DFT results

According to PBE, Ta$_2$Zr$_3$C$_5$ (space group C2/m) has a density of states within about 0.4 eV of the Fermi level of 0.276 states/eV per atom.
According to PBEsol, TiVO$_4$(010) (space group Cmmm) (film 6.5 angstroms in thickness) has a surface energy of 0.3 J/m².
According to PBE, the $\mathrm{Bi_{As}}$ defect in NiCuSrAs$_2$ (space group I$\bar{4}$m2) (substitution level 1/10) has a substitution energy of 1.0 eV.
At the PET-OMat-S (machine-learned potential) level, Ga5AlAs5Sb (space group P3m1) shows a bulk modulus of 56 GPa.
According to PBE, Cd₃SSeTe (space group #44) has a bulk modulus of 44 GPa.
According to PBEsol, L12 Ni$_3$Mn(111) (film 8.1 angstroms in thickness) has a surface energy of 2.4 J/m².
According to LDA, a two-dimensional crystal of 1T-tantalum disulfide (4-layer) has a density of states within about 0.2 eV of the Fermi level of 0.487 states/eV per atom.
According to PBEsol, a (110) film of RuZr (about 11 Å thick, with Pt for the outermost Ru) has a calculated band gap of 0.0 eV.
According to PBE+D3(BJ), ZnMgCl$_4$ (space group C2/m) has a shear modulus (Hill average) of 12.53 GPa and a Young's modulus (Hill average) of 32.00 GPa.
At the PET-OMat-S (machine-learned potential) level, YScAlN3 (space group C2/c) shows a volume of 12 Å³ per atom.
According to r²SCAN+D3(BJ), the $\mathrm{As_{Te}}$ defect in Ga$_2$TeSe (space group P$\bar{6}$m2) (substitution level 1/8) has a calculated widest gap near the Fermi level of 0.206 eV and a calculated gap between filled and empty levels of 0.000 eV. Experimentally, GaTe0.5Se0.5 (alloy, monoclinic, C2/m) has a band gap of 1.8 eV (nanostructure, photoluminescence).
At the SevenNet-0 (machine-learned potential) level, normal spinel magnesium gallate shows a volume of 11 Å³ per atom.
According to PBE0, a neutral H interstitial in Rb2BrI (space group P4/mmm) (32-atom cell) has a calculated widest gap near the Fermi level of 3.970 eV, a calculated gap between filled and empty levels of 3.970 eV, a net spin moment of the cell of 1 μB and a largest spin moment on one atom of 0.333 μB.
According to HSEsol, Al2Ga2PAs3 (space group Amm2) (remark: doubtful: it includes the strain energy of another functional's geometry) has an energy of mixing from Ga4PAs3 and Al4PAs3 in the Amm2 structure of 2.757 meV/atom.
At the PBE level, In$_2$GeSiO$_7$ (space group Cm) shows a lattice constant a of 6.719 Å, a lattice constant b of 8.858 Å and a lattice constant c of 4.888 Å.
According to PBEsol, the $\mathrm{V_{Ti}}^{0}$ defect in C54 titanium disilicide (space group Fddd) (36-site supercell) has a density of states within about 0.4 eV of the Fermi level of 0.414 states/eV per atom.
According to PBEsol, the $\mathrm{P_{Se}}$ defect in a sheet of PtSSe (substitution level 1/12) has a substitution energy of 1.0 eV.
According to RPBE, L10 CuNi (space group P4/mmm) (remark: doubtful: the average over energy may be far from the value at the Fermi level itself, and can even change the other way) has a density of states within about 0.4 eV of the Fermi level of 1.208 states/eV per atom.
At the r2SCAN level, Bi$_2$Sn$_2$Ni$_3$(001) (space group C2/m) (film 15.7 angstroms in thickness) shows a work function of 4.2 eV.
According to PBEsol, the $\mathrm{Al_{Sb}}^{0}$ defect in Al$_2$PSb (space group R3m) (28-site supercell) (remark: doubtful) has a net spin moment of the cell of 0.196 μB and a largest spin moment on one atom of 0.014 μB.
According to PBE, the $\mathrm{V_{Ti}}^{0}$ defect (site 1 of 2) in TiZrN$_2$ (space group C2/m) (24-atom cell, chemical potentials of the pure elements) (remark: doubtful: it includes the strain energy of another functional's geometry) has a formation energy of 2.4 eV.
At the SevenNet-0 (machine-learned potential) level, matlockite PbFCl(100) (space group P4/nmm) (film 4.0 angstroms in thickness) shows a surface energy of 0.1 J/m².
At the PBE+D3(BJ) level, Cs4Au7Sn2 (space group R-3m) shows a density of states within about 0.4 eV of the Fermi level of 0.255 states/eV per atom.
At the PBE+D3 level, HgCdSSe(11$\bar{2}$0) (space group R3m) (film 8.6 angstroms in thickness) shows an ionization potential of 5.7 eV.
According to PBEsol, AlInO$_3$ (space group R32) has a mean electron effective mass of 0.26 electron masses.
According to HSE06, N substituting for O (site 8 of 8) in MgZn7O8 (space group P3m1) (12.5% N) has a calculated gap between filled and empty levels of 0.000 eV.
According to PBE, B4P3N (space group Pm-3m) has a bulk modulus of 182 GPa.
At the PBE+D4 level, the $\mathrm{Mg_{Ag}}$ defect (next to 3 Br and 3 Cl) in Ag$_3$ClBr$_2$ (space group P$\bar{3}$m1) (substitution level 1/12) (remark: doubtful: it includes the strain energy of another functional's geometry) shows a substitution energy of -1.7 eV.
At the PBEsol level, the $\mathrm{Se_{N}}$ defect (site 2 of 2) in beta-silicon nitride (space group P6$_3$/m) (substitution level 1/16) shows a substitution energy of 6.4 eV.
According to revPBE, a slab cut parallel to the (111) plane of Cu (copper) (thickness of about 10 Å, with substitution of the outermost Cu by Ir) has a calculated band gap of 0.0 eV.
According to r²SCAN+D3(BJ), K$_2$SeBr$_3$Cl$_3$ (space group R$\bar{3}$m) has a volume of 29 Å³ per atom.
According to LAK, Hf$_2$Se$_3$S (space group P$\bar{3}$m1) has a mean electron effective mass of 0.47 electron masses.